Computed values

Compound	Space group	expt.	Functional	Remark	Volume [Å³/atom]
SiO2	Pna21, orthorhombic	SiO2 (P3121): volume 12.58 Å³/atom (diffraction)	BKS (force field)	doubtful: it relaxed to a cell whose proportions differ from the given one's by over 8%	14.9
PbBr2	Pnma	-	rev-vdW-DF2	-	36.2
LuGaO3	P63/mmc, hexagonal	-	MACE-MPA-0 (machine-learned potential)	-	12.1
Pb2TeSe	P4/mmm	-	GGA-PBEsol	-	30.9
ordered BaI0.25Cl1.75	Pm, monoclinic	-	r²SCAN	-	31.1
ordered ZnGeAs0.5P1.5	C2, monoclinic	-	BLYP	-	22.9
LaCuOSe	P4/nmm	volume 18.19 Å³/atom (diffraction)	SevenNet-l3i5+D3(BJ) (machine-learned potential)	-	17.5
CdMgTe2	I-42d	-	GGA-PBEsol	-	33.6
PtIr2PdGe2Si2	Pm	-	GGA-PBEsol	-	15.0
ordered Sn0.5Si0.5O2	P2, monoclinic	-	rigid-ion Morse (force field)	-	16.7
ordered Ba0.5Sr0.5Hf0.5Ti0.5O3	Pmmm, orthorhombic	-	MACE-MPA-0+D3(BJ) (machine-learned potential)	-	13.4
MnFeAlGaF10	Cm, monoclinic	-	GGA-PBEsol	-	12.0